With PET-OMat-S (machine-learned potential), we obtain for RuIrCo<sub>2</sub> [C2/m] (remark: without LO-TO splitting) a highest phonon wavenumber at q = 0 (without LO–TO splitting) of 250 cm⁻¹. Calculations on 1T-IrTe<sub>2</sub> with optB88-vdW (remark: without LO-TO splitting) yield a highest phonon wavenumber at q = 0 (without LO–TO splitting) of 159 cm⁻¹. With PBE+D4, we obtain for CdZn<sub>3</sub>Se<sub>4</sub> [Amm2] (remark: without LO-TO splitting) a highest phonon wavenumber at q = 0 (without LO–TO splitting) of 239 cm⁻¹. With r2SCAN, we obtain for orthorhombic Na2CrO4 [Cmcm] (remark: doubtful; without LO-TO splitting) a highest phonon wavenumber at q = 0 (without LO–TO splitting) of 981 cm⁻¹. With PET-OMAD-S (machine-learned potential), we obtain for PdCu7 [Pmm2] (remark: without LO-TO splitting) a highest phonon wavenumber at q = 0 (without LO–TO splitting) of 263 cm⁻¹. Calculations on HfZr<sub>3</sub>S<sub>8</sub> [Cmmm] with MACE-MPA-0 (machine-learned potential) (remark: doubtful: it relaxed to a cell whose proportions differ from the given one's by over 8%; without LO-TO splitting) yield a highest phonon wavenumber at q = 0 (without LO–TO splitting) of 291 cm⁻¹. Calculations on ScInAlN<sub>3</sub> [Imm2] with SevenNet-l3i5 (machine-learned potential) (remark: without LO-TO splitting) yield a highest phonon wavenumber at q = 0 (without LO–TO splitting) of 587 cm⁻¹. Calculations on SiGe [P-3m1] (+4.5% biaxial strain in the (0001) plane) with LDA (remark: without LO-TO splitting) yield a highest phonon wavenumber at q = 0 (without LO–TO splitting) of 434 cm⁻¹. Experimentally, Si0.5Ge0.5 (diamond-type random alloy, Fd-3m) has a highest zone-centre phonon of 490 cm⁻¹ (film, 300 K, Raman scattering).